Computed values

In the lab, unstrained AlAs (F-43m) shows a volume of 22.67 Å³/atom (diffraction).
Task: estimate the PET-OMat-S (machine-learned potential) result for NiAs-type AlAs (P63/mmc) (+2% uniaxial strain along [0001]).
Answer: volume per atom 18.9 Å^3/atom

Task: estimate the r2SCAN result for MgCdZn2Te4 (R3m).
Answer: formation enthalpy -0.66 eV/atom

Task: estimate the PBEsol result for RuO2 (P42/mnm) (+1.12% shear strain between [100] and [001]).
Answer: dimensionless electron–phonon coupling λ_el-ph 0.895 and electron MFP at 300 K 4.356 nm

Task: estimate the PET-OMat-S (machine-learned potential) result for ZrRuAl2 (Cmcm).
Answer: formation enthalpy -0.55 eV/atom

Task: estimate the MACE-MPA-0 (machine-learned potential) result for CsNa4CuO2Se (P4/mmm).
Answer: isotropic shear modulus μ (Hill approximation) 15.93 GPa, isotropic Young's modulus in the Voigt–Reuss–Hill (VRH) scheme 41.40 GPa, C11 52.69 GPa, C12 30.63 GPa, C13 14.33 GPa and C33 87.75 GPa

Task: estimate the MACE-MPA-0 (machine-learned potential) result for Ti2MoB6 (P6/mmm) (remark: without LO-TO splitting).
Answer: highest-frequency Γ mode without LO–TO splitting 896 1/cm

Q: What does PET-MAD-S 1.6 (machine-learned potential) give for LiNbO3-type ZnTiO3 (R3c) (-0.8% uniaxial strain along [1-100])?
A: The strain energy is 0.429 meV per atom and the uniaxial stress (tension positive) is -1.778 GPa.

Task: estimate the HSE06 result for TiAgZnAl (F-43m).
Answer: C44 54.33 GPa and Poisson's ratio (Hill) 0.386

Q: What does SevenNet-l3i5 (machine-learned potential) give for Hf2Mn3Fe (R-3m) (-1% uniaxial strain along [0001]) (remark: without LO-TO splitting)?
A: The highest-frequency Γ mode without LO–TO splitting is 269 1/cm.

Experiment gives VFeCoSi (alloy, Fm-3m) a saturation moment per atom of 0.525 μB (film, 10 K, saturation magnetisation).
Q: What does optB88-vdW+SOC give for quaternary Heusler VFeCoSi?
A: The net spin moment is 0.48 μB/atom.

Experiment gives KNaSiF6 (Pnma) a volume of 13.94 Å³/atom (diffraction).
Task: estimate the PBEsol result for KNaSiF6 (P312).
Answer: volume per atom 15.3 Å^3/atom

Task: estimate the PBEsol result for ScYO3 (P21/m) (remark: without LO-TO splitting).
Answer: highest-frequency Γ mode without LO–TO splitting 653 1/cm